DFT results

According to DFT (PBEsol), C5Hf2Si3 [P3m1] has a lattice parameter along the a axis of 3.257 Å, a lattice parameter c of 13.53 Å, a ρ of 6.697 g/cm3, an avg. NN distance rNN of 1.952 Å, a min. Si–1NN distance of 1.850 Å and a longest Si–neighbour distance in the first coordination sphere of 1.972 Å.
At the DFT (PBE) level, Ni3Pd2PtSi3 [Pm] (-1% biaxial strain in the (001) plane) shows a DOS within ~0.2 eV of EF of 0.230 states/eV per atom, an E(ε) − E(0) of 1.722 meV/atom and an average in-plane stress (tensile positive) of -1.948 GPa.
At the HSE06+D3(BJ) level, GaInSe2Te [Cm] shows a computed band gap Eg of 0.00 eV.
At the PBE+D3 level, GaInS2 [P-6m2] shows a bulk modulus K of 32 GPa.
At the PBE+D3(BJ) level, CuO2Sn [P4mm] (+4.5% uniaxial strain along [001], other dimensions held) (remark: doubtful) shows an E(ε) − E(0) of 0.155 meV/atom.
At the PBE0@PBE level, wurtzite magnesium telluride (+2.4% biaxial strain in the (0001) plane, other dimensions held) shows a computed lowest direct bandgap of 3.651 eV. When unstrained MgTe (β, wurtzite, P63mc) is measured, the band gap is 3.49 eV (direct).
At the r2SCAN+rVV10 level, InCrBr3 [P21/c] (-0.5% biaxial strain in the (001) plane) shows a maximum local spin moment of 3.784 μB.
According to DFT (PBEsol), NaBiO3 [R3c] (remark: doubtful) has a min. optical phonon freq. at Γ (imag. as negative) of 80.23 1/cm.
According to DFT (PBE), a nanosheet of SnO (tin monoxide) (+1% biaxial strain in its plane) has an electron affinity (EA) of 2.83 eV.
At the RPBE level, VN [P63/mmc] (+0.5% biaxial strain in the (0001) plane) shows a DOS within ~0.2 eV of EF of 0.385 states/eV per atom and a mean carrier speed at the Fermi energy of 2.833 10⁵ m/s.
At the PBE+D3(BJ) level, S7TeTi4 [Pm] (+2% biaxial strain in the (001) plane, other dimensions held) shows an avg. NN distance rNN of 2.434 Å, a min. Ti–1NN distance of 2.355 Å and a longest Ti–neighbour distance in the first coordination sphere of 2.535 Å.
At the DFT (r2SCAN) level, Ag2Al3 [P-3m1] (-4.5% uniaxial strain along [0001]) shows a mean ε_trans of 1.008 %.
At the DFT (PBE) level, GeLi6Pd6SnZn2 [Fmm2] shows a DOS within ~0.4 eV of EF of 0.405 states/eV per atom.
According to GW (G0W0 from PBEsol), hexagonal gallium nitride (+2.4% uniaxial strain along [1-100], other dimensions held) has a computed band gap Eg of 2.83 eV. As measured, unstrained GaN (wurtzite, P63mc) has a band gap of 3.5 eV.
At the RPBE level, NaMnO2 (sodium manganese dioxide) [P-1] (at 4.5 GPa) shows a net spin moment of 0.00 μB/atom.
According to PBEsol+D3(BJ), wurtzite beryllium oxide [P6_3mc] has a computed lowest direct bandgap of 7.646 eV. In experiments on it, the band gap is 10.59 eV (ground-state structure, not zinc-blende).
At the DFT-LDA level, Mo2S3Se [P3m1] shows a mean atomic volume of 17.5 Å3/atom.
At the WC level, CuGaO2 (copper gallium oxide) [R3m] (remark: doubtful: it includes the strain energy of another functional's geometry) shows a formation energy per atom of -1.10 eV atom⁻¹.
At the DFT (PBEsol) level, Ag11CuSn4 [Amm2] shows a mean atomic volume of 18.0 Å3/atom.
According to DFT (r2SCAN), Cl3Cu4I [P-43m] (-3% biaxial strain in the (111) plane) (remark: doubtful: the differences between the cells may be largely numerical noise or rounding) has a min. optical phonon freq. at Γ (imag. as negative) of 22.62 1/cm.
According to DFT (PBE), AsNb4P3 [Cc] (Cc order with 50% unlike pairs) has a relative energy vs. C2 ordering of -1.290 meV/atom.
According to rigid-ion Morse (force field), SnSiO4 [Pmma] (remark: without LO-TO splitting) has a highest-frequency Γ mode without LO–TO splitting of 1031 1/cm.
According to DFT (PBE), AlInSb2 [P-4m2] has a formation energy per atom of -0.14 eV atom⁻¹.
According to GLLB-SC, Al2Ga4P3Sb3 [P-4m2] (+2.4% uniaxial strain along [110], other dimensions held) has a conduction-band effective mass of 0.07 m₀.
According to DFT (PBEsol), rutile GeO2 [P42/mnm] (at 7.5 GPa) has a computed band gap Eg of 1.94 eV. In the lab, GeO2 (rutile, P42/mnm) at ambient pressure shows a band gap of 4.68 eV.
According to DFT (PBEsol), Rb2MoO4 (rubidium molybdate) [C2/m] has a computed lowest direct bandgap of 4.559 eV.
At the DFT (PBE) level, YAl2 [Fd-3m] shows a mean atomic volume of 20.3 Å3/atom.
According to HSE06@PBE, CdMgO6Sn2 [R3] has a computed lowest direct bandgap of 3.201 eV.
According to DFT (r2SCAN), MgCdZn2S4 [P3m1] (-1.5% biaxial strain in the (0001) plane) has a mean atomic volume of 21.3 Å3/atom.
At the HSE06@PBE level, LiSrGaP2 [I-4m2] (+2% uniaxial strain along [110]) shows a computed lowest direct bandgap of 1.521 eV.
According to DFT (r2SCAN), PbSnTe2 [R-3m] has a mean atomic volume of 33.5 Å3/atom.
At the DFT (PBE) level, GeHfN4Pb2 [Cm] (+3% uniaxial strain along [100]) shows a directionally averaged hole effective mass (harmonic mean) of 0.870 m₀, an E(ε) − E(0) of 5.770 meV/atom and a stress along the uniaxial loading direction (positive for tension) of 3.738 GPa.